Simulation summary

Zn3(PO4)2 (space group P-1) was studied in r2SCAN, where its bulk modulus B0 equals 89 GPa. GdRuO4 (space group P-1) was studied in a test of r2SCAN's magnetic order (no splitting calculated) (remark: not an altermagnet), where its HSE06 mean altermagnetic band splitting equals 0.000 eV. B2O3 (space group P3_121) (no spin) was studied in r2SCAN+rVV10, where its mean atomic volume equals 13.5 A^3/atom. When B2O3 (P31) is measured, the volume is 9.05 Å³/atom (diffraction). Within r2SCAN+U, CuNi2PtO5 (space group C2/m) is found to have a net magnetization of 0.11 μ_B/atom.